DFT results

formula  symmetry  case  method  remark  result  expt.
Na2IrO3  C2/m  -  PBE+D3  -  magnetic moment 0.17 μB per atom  -
rock-salt samarium monotelluride  -  4f states included as valence states  LDA+U  -  longitudinal speed of sound 3.30 km/s; transverse speed of sound 1.96 km/s; Debye temperature 194 K  Debye temperature = 151 K (NaCl type, 298 K, diffraction, X-ray Debye-Waller factors)
Nb  Im-3m  -  DFT-PBEsol  -  longitudinal speed of sound 5.01 km/s; transverse speed of sound 1.78 km/s; Debye temperature 223 K  longitudinal speed of sound = 4900 m/s, or 4.9 km/s (bcc), transverse speed of sound = 2.1 km/s (polycrystal, 293 K), Debye temperature = 275 K (bcc, calorimetric, approximate)
cerussite (lead carbonate)  -  -  B3LYP  -  theoretical least direct gap 5.30 eV  band gap = 4.4 eV
LuFe2O4  No. 166  -  r²SCAN+rVV10  -  formation energy -2.40 eV per atom  -
rock-salt CrN  Fm-3m  -  rev-vdW-DF2  in the listed cell's axes, as a mean over any domains of the calculated Pmmn structure  elastic constant C11 572 GPa; elastic constant C12 109 GPa; elastic constant C13 109 GPa; elastic constant C33 572 GPa; elastic constant C44 119 GPa; elastic constant C66 119 GPa  CrN (Fm-3m): C11 = 540 GPa (film, X-ray diffraction strain analysis of a polycrystalline coating)
europium oxysulfate  No. 15  -  BLYP  -  formation energy -2.33 eV per atom  -
cubic perovskite KMnF3  Pm-3m  -  HSE06+D3  -  spin moment of Mn 4.23 μB  ordered moment = 5.1 μB (perovskite, for Mn, neutron diffraction)